Computed values

1. AsHS2(310) slab (Cc): r2SCAN surface energy 0.06 J/m^2
2. MgCdZn2Te4 (I-42m): TASK calculated energy gap 2.64 eV
3. Ba3In2O5F2 (I4/mmm): Meep, on r²SCAN with the gap of HSE06 efficiency η of a metalens zone (λ = 532 nm) 20.4 %
4. A15 V3As (Pm-3n): r2SCAN hyperbolic window width ΔE 0.00 eV, chroma in the L*a*b* color space 2, CIELAB lightness 83, colour coordinate a* 1, yellowness (b*) 1, minimum plasma energy over polarizations 2.40 eV
5. Pr3Pt3Sb4 (I-43d): r2SCAN ratio of the second-largest to the largest principal plasma energy 1, integrated solar absorptance A_sol of an optically flat surface 55 %, visible light transmission (VLT) at 10 nm film thickness 30 %, Q_LSP (−ε′/ε″) at 633 nm 0.00, power reflection coefficient at 633 nm 38 %, polarised reflectance contrast ΔR at 633 nm 0 points
6. Cr2F5 (C2/c): r²SCAN+U+rVV10 magnetic moment 0.00 Bohr magnetons per atom
7. Y6BeSe5 (C2/m): r2SCAN ρ(300 K) 30.7 μΩ-cm
8. Tb2PtCu (P21/m): r2SCAN (remark: 4f moments left out) magnetic moment 0.00 Bohr magnetons per atom
9. alpha-Al2O3(0001) slab: r2SCAN surface energy 1.88 J/m^2 [measured: Al2O3 (R-3c): mean surface energy = 1 J/m² (from equilibrium with liquid nickel, sessile drop)]
10. chalcopyrite LiInTe2: r2SCAN D_calc 4.69 g/cm³, E_hull (compound itself excluded from the hull) -39 meV/atom, cohesive energy 2.91 eV atom⁻¹ [measured: density = 4.87 g/cm³ (tetragonal)]
11. Ba4Zr3O10 (I4/mmm): HSE06 calculated direct band gap 4.89 eV, calculated Eg (with SOC) 4.68 eV
12. anti-CdI2-type Ti2O (P-3m1): phonons alone in r²SCAN, at 300 K electron MFP at 300 K (r²SCAN, incl. SOC correction if any) 8.4 nm, resistivity due to phonon scattering at 300 K, calculated with the r2SCAN functional and any correction for spin-orbit interaction 19.49 μΩ-cm
13. MgZnPtO4 (Imma): HSE06 calculated energy gap 2.70 eV
14. NiAs-type PtPb: r2SCAN shear modulus G 34 GPa, elastic modulus 93 GPa
15. Zr2Ir2In (P4/mbm): r2SCAN magnetic moment 0.00 Bohr magnetons per atom
16. AlSe (R3m): r²SCAN+D4 D_calc 3.50 g/cm³, E_hull (compound itself excluded from the hull) 9 meV/atom
17. Li2HgSiTe4 (I-42m): r2SCAN D_calc 5.11 g/cm³, E_hull (compound itself excluded from the hull) 5 meV/atom, cohesive energy 2.71 eV atom⁻¹
18. α-Ga2O3: HSE06 calculated energy gap 4.62 eV [measured: band gap = 5.1 eV (α, corundum)]
19. K3Mn2O8 (R-3m): r²SCAN+U volume 15.4 Å3/atom
20. Cu2Co(AsO4)2 (P-1): r²SCAN+U D_calc 4.98 g/cm³, E_hull (compound itself excluded from the hull) 32 meV/atom
21. FeCo7 (Im-3m): r2SCAN max. atomic moment 2.99 Bohr magnetons, net magnetization 2.15 T, abs((N_↑ − N_↓)/(N_↑ + N_↓)) at EF 68 %, energy change from FM to the most stable non-FM ordering 187 meV per magnetic atom
22. CsTlSiS3 (C2/m), gap: HSE06: the Bethe-Salpeter equation (on r²SCAN's bands) lowest singlet exciton binding energy from the Bethe–Salpeter equation 0.654 eV, splitting between the lowest singlet and the lowest bright exciton 198 meV, offset above S1 of the lowest singlet exciton that is not optically dark 0.000 meV, total oscillator strength of the lowest bright exciton 0.94 per nm³, oscillator strength f of the lowest-energy bright exciton, maximized over light polarization 2.8 per nm³, energy of the lowest singlet exciton relative to the lowest triplet 185.3 meV
23. Sc5AsS4 (Immm): G0W0@r²SCAN excited-electron lifetime at 2 eV from one-shot GW 2.4 fs, G₀W₀ IMFP for 2 eV electrons 0.5 nm, G₀W₀ IMFP for 5 eV electrons 0.4 nm, G0W0 hole lifetime at 2 eV 7.6 fs, hole IMFP at 2 eV (G0W0) 3.04 nm
24. MnPdO4 (I41md): HSE06 calculated energy gap 1.40 eV
25. La3ScO6 (Ia-3), temperature: 300: r2SCAN κL,c(300 K) from DFT (r2SCAN) + phonon BTE 2.63 W/(m K)
26. Fe2CoAl(112) slab (Immm): r2SCAN surface energy 2.26 J/m^2
27. In2S (R-3m): r²SCAN+rVV10 magnetic moment 0.00 Bohr magnetons per atom
28. Al2V2O7 (C2/c): r²SCAN+U D_calc 3.54 g/cm³, E_hull (compound itself excluded from the hull) 84 meV/atom
29. thortveitite (Sc2Si2O7), temperature: 300: Boltzmann equation in PET-OMat, on a structure that the potential relaxed and DFT didn't average lattice thermal conductivity at 300 K from the Boltzmann transport equation with a machine-learned potential 8.15 W/(m K), lattice thermal conductivity along the most conductive direction at 300 K from the Boltzmann transport equation with a machine-learned potential 8.78 W/(m K), Boltzmann-transport lattice thermal conductivity κl along the poorest-conducting direction at 300 K from a machine-learned force field 7.69 W/(m K), anisotropy factor κ_lat(max)/κ_lat(min) at T = 300 K from the BTE with MLIP force constants 1.14, average isotopically pure lattice thermal conductivity at 300 K (BTE, machine-learning potential) 8.17 W/(m K), average phonon linewidth-to-frequency ratio at 300 K from the Boltzmann transport equation with a machine-learned interatomic potential 2.09 % [measured: thermal conductivity = 9.3 W/(m K) (polycrystal, 295 K, steady-state thermoreflectance)]
30. normal spinel MgAl2O4: Boltzmann equation in r²SCAN fraction of the phonon thermal conductivity carried by interband tunneling at 600 K (r2SCAN BTE) 8.53 %, ratio of largest to smallest principal lattice thermal conductivity at 600 K from the phonon Boltzmann equation at the r²SCAN level 1.00, lowest directional κL at 600 K (r2SCAN, phonon BTE) 15.44 W/(m K), mean phonon Γ/ω at 600 K (r2SCAN BTE) 1.93 %, r2SCAN direction-averaged lattice thermal conductivity κL at 600 K 15.44 W/(m K)
31. Li2HgGeO4 (I-42m): HSE06 E_f -1.58 eV atom⁻¹
32. Cu2InGaO4 (P-3m1): AMSET without the carriers' screening of phonons (r²SCAN's bands fitted to HSE06's, with spin-orbit coupling) AMSET-calculated hole mobility μh at 600 K 2 cm2/V·s, maximum p-type power factor at 600 K from AMSET 14.0 μW/(cm K²), S (AMSET, p = 10¹⁹ cm⁻³, T = 600 K) 620 uV/K, maximum p-type thermoelectric figure of merit at 600 K (assumed κL) 0.66, hole mobility μh at 600 K along the second-highest-mobility axis (AMSET) 3 cm2/V·s, inverse hole lifetime due to polar phonons in the impurity-free crystal at 600 K 304.4 per ps